Simulation summary

Sc2Mn3Ir [R-3m]
functional: HSE06
remark: doubtful: it relaxed to a cell whose proportions differ from the given one's by over 8%; without LO-TO splitting
top optical phonon: 325 cm⁻¹

Sn2HfTe6 [C2/m], on the lattice of Sn2TiTe6
functional: rVV10
remark: without LO-TO splitting
top optical phonon: 157 cm⁻¹

Sc2Ni2Si [Immm]
functional: r2SCAN
remark: without LO-TO splitting
top optical phonon: 384 cm⁻¹

Ta2AuAl [I4/mmm, tetragonal]
functional: PBEsol
remark: without LO-TO splitting
top optical phonon: 312 cm⁻¹

Cd5HgTe6 [P31m, trigonal]
functional: PET-OMat-S (machine-learned potential)
remark: without LO-TO splitting
top optical phonon: 140 cm⁻¹

stannite Cu2ZnGeS4 [I-42m, tetragonal]
functional: PBEsol
remark: without LO-TO splitting
top optical phonon: 368 cm⁻¹

HfTi2GaB [P4/mmm, tetragonal]
functional: r2SCAN
remark: without LO-TO splitting
top optical phonon: 697 cm⁻¹

Ta3Pd2 [I4/mmm], +2% biaxial strain in the (001) plane
functional: EAM (force field)
remark: without LO-TO splitting
top optical phonon: 154 cm⁻¹

Mg3AlGaSe6 [R3m, rhombohedral], +3% strain along the [1-100] axis, no transverse cell relaxation
functional: rVV10
remark: without LO-TO splitting
top optical phonon: 333 cm⁻¹

Ba2ZnSeO6 [Fm-3m], +2.4% biaxial strain in the (001) plane
functional: PBEsol
remark: without LO-TO splitting
top optical phonon: 617 cm⁻¹

Sc3PdGa5 [P-62m]
functional: PBEsol
remark: without LO-TO splitting
top optical phonon: 249 cm⁻¹

SrCa2Se3 [P-3m1, trigonal]
functional: PBEsol
remark: without LO-TO splitting
top optical phonon: 250 cm⁻¹

Ca2PtGaO6 [R-3], at 12 GPa
functional: r2SCAN
remark: without LO-TO splitting
top optical phonon: 813 cm⁻¹

MoTi [Pm-3m, cubic]
functional: PET-OMat-S (machine-learned potential)
remark: without LO-TO splitting
top optical phonon: 243 cm⁻¹

RbSnSb [P3m1]
functional: PBEsol
remark: without LO-TO splitting
top optical phonon: 169 cm⁻¹

ZrMoZn4 [F-43m, cubic]
functional: PET-OMat-S (machine-learned potential)
remark: without LO-TO splitting
top optical phonon: 311 cm⁻¹

ZrNiCuSi2 [I-4m2, tetragonal]
functional: PBEsol
remark: without LO-TO splitting
top optical phonon: 514 cm⁻¹

Sr3PBr3 [Pm-3m, cubic]
functional: HISS
remark: without LO-TO splitting
top optical phonon: 200 cm⁻¹

wurtzite CdS [P63mc, hexagonal], +2.25% [0001]/[1-100] shear strain
functional: PBEsol
remark: without LO-TO splitting
top optical phonon: 296 cm⁻¹
experiment: CdS (F-43m): highest zone-centre phonon 246 cm⁻¹ (film, 4.1 nm, 100 K, in situ resonant Raman)

Cu2AgB [R3m]
functional: PET-OMat-S (machine-learned potential)
remark: without LO-TO splitting
top optical phonon: 519 cm⁻¹

VS [Pnma, orthorhombic], +2.25% [001]/[100] shear strain
functional: PBEsol
remark: without LO-TO splitting
top optical phonon: 426 cm⁻¹

1T-ZrTe2, +4.5% strain along the [1-100] axis, no transverse cell relaxation
functional: rVV10
remark: without LO-TO splitting
top optical phonon: 193 cm⁻¹

TiN [P-62m], on the lattice of TiO
functional: r2SCAN
remark: without LO-TO splitting
top optical phonon: 765 cm⁻¹

Ni6Ga4MgAl [I4/mmm]
functional: MACE-MPA-0 (machine-learned potential)
remark: without LO-TO splitting
top optical phonon: 328 cm⁻¹

Ba3Au2Zn2As4 [P-3m1, trigonal], uniaxial [1-100] strain of -1.5%
functional: BEEF-vdW
remark: without LO-TO splitting
top optical phonon: 187 cm⁻¹

ZrCo2As2 [I4/mmm, tetragonal]
functional: PBEsol
remark: without LO-TO splitting
top optical phonon: 330 cm⁻¹

Sr2Bi2O7 [Imma, orthorhombic], uniaxial [001] strain of -0.8%
functional: HSE06
remark: without LO-TO splitting
top optical phonon: 714 cm⁻¹

Mg2Zn2SnGeO8 [C2/m]
functional: rigid-ion Morse (force field)
remark: without LO-TO splitting
top optical phonon: 816 cm⁻¹

Au2In2S3Se [C2, monoclinic]
functional: PBEsol
remark: without LO-TO splitting
top optical phonon: 338 cm⁻¹

Ta3Mo5 [C2, monoclinic]
functional: PBEsol
remark: without LO-TO splitting
top optical phonon: 257 cm⁻¹

InGa2BAs3P [Cm, monoclinic]
functional: r2SCAN
remark: without LO-TO splitting
top optical phonon: 612 cm⁻¹

Lu2In3Ga3N8 [P3m1], on the lattice of Sc2In3Ga3N8
functional: Hartree-Fock
remark: without LO-TO splitting
top optical phonon: 821 cm⁻¹